Computed values

Task: estimate the GFN1-xTB (tight binding) result for Al3BGaP5 (Cm).
Answer: volume 19.6 Å³ per atom

Q: What does PET-OMAD-S (machine-learned potential) give for Ba3Ge4 (Immm)?
A: The volume is 29.7 Å³ per atom.
Experiment gives Ba3Ge4 (Cmmm) a volume of 31.12 Å³/atom (diffraction).

Q: What does PET-OMAD-S (machine-learned potential) give for AsGa4In3P6 (R3m)?
A: The volume is 22.7 Å³ per atom.

Task: estimate the r2SCAN-L result for GeMn2W (P4/mmm).
Answer: volume 12.7 Å³ per atom

Q: What does HSE06 give for BrCa4ClH6 (C2/m)?
A: The shortest distance from Cl to its first shell of neighbours is 3.050 Å and the longest distance from Cl to its first shell of neighbours is 3.346 Å.

Q: What does HLE17 give for AgAl3As2Se2 (P-4m2) (remark: doubtful)?
A: The hole mass (harmonic mean over directions) is 0.499 m_e.

Task: estimate the r2SCAN+D3(BJ) result for Se2Te (C2).
Answer: shear modulus (Hill average) 12.76 GPa, Young's modulus (Hill average) 31.66 GPa and Poisson's ratio (Hill average) 0.240

Q: What does PBEsol give for Na2PRb (Pmmn) (remark: without LO-TO splitting)?
A: The highest zone-center phonon is 227 cm⁻¹.

Q: What does PBEsol give for Nb6WSi (Pm-3)?
A: The lowest optical phonon at the zone centre (negative if imaginary) is 125.9 cm⁻¹.

Task: estimate the DD-RSH-CAM result for As2CaLi4 (C2/m) (at the lattice parameters of CaLi4P2).
Answer: theoretical smallest direct gap 2.707 eV

Q: What does r2SCAN give for Au5In (P2/m)?
A: The density is 16.82 g/cm³, the mean distance to the nearest neighbour is 2.893 Å, the lattice constant a is 4.166 Å, the lattice constant b is 4.204 Å, the lattice constant c is 6.507 Å and the β of the conventional cell is 107.7 °.

Q: What does DSH give for Li7O6Ta (R3)?
A: The theoretical band gap is 7.78 eV.

Q: What does LDA give for C12H14N4O6Zn (P-1) (under 0.5 GPa)?
A: The electron effective mass is 1.75 electron masses.

Task: estimate the PET-MAD-S 1.6 (machine-learned potential) result for NbPtCu4 (F-43m) (+3.6% biaxial strain in the (001) plane).
Answer: energy relative to the unstrained cell 30.31 meV/atom and mean in-plane stress, positive in tension 10.21 GPa

Q: What does r2SCAN+rVV10 give for L12 CrPd3 (Pm-3m) ((001) in-plane biaxial strain of +1.6%, no out-of-plane cell relaxation)?
A: The magnetic moment is 0.00 μB per atom.

Task: estimate the r2SCAN result for Sc2Fe17 (R-3m).
Answer: magnetic moment 2.12 μB per atom